First-principles data

Within LDA+U, a VTaO5(010) slab (space group No. 11) (t_film = 3.7 Å) is found to have a theoretical lowest direct band-gap energy E_dir of 1.942 eV.

Within DFT (PBE), the (001) face of CsAlBr4 (cesium tetrabromoaluminate) (space group No. 62) (t_film = 15.4 Å) is found to have a theoretical lowest direct band-gap energy E_dir of 4.151 eV.

As measured, Cu2O (Pn-3m) has an optical gap of 2.0 eV (cuprite, cubic Pn-3m, single crystal, 300 K, Cu K-edge RIXS). Cu2O (cuprous oxide) (space group No. 224) was studied in HSE06 hybrid DFT, where its theoretical lowest direct band-gap energy E_dir equals 2.047 eV.

Measurements on BN (hexagonal (layered), P63/mmc) find a smallest direct gap of 6.42 eV (film, 300 K, photocurrent excitation spectroscopy). Within rVV10, a sheet of BN (boron nitride) (space group No. 187) (thickness of 4 layers) is found to have a theoretical lowest direct band-gap energy E_dir of 4.429 eV.

Pb5Se4Te (space group C2/m) was studied in HSE06 hybrid DFT, where its theoretical lowest direct band-gap energy E_dir equals 0.786 eV.

Measurements on bulk AgInO2 (3-layer polytype, R-3m) find a smallest direct gap of 3.0 eV (powder, diffuse reflectance). a 3R-silver indium oxide(11-20) slab (t_film = 6.6 Å) was studied in DFT (PBEsol), where its theoretical lowest direct band-gap energy E_dir equals 0.553 eV.

Within PBE0+D4, HgZn2Mg3O6 (space group No. 5) is found to have a theoretical lowest direct band-gap energy E_dir of 3.183 eV.

The (001) surface of HfTiO4 (space group P2/c) (10.2 Å film) was studied in HSE06 hybrid DFT, where its theoretical lowest direct band-gap energy E_dir equals 3.666 eV.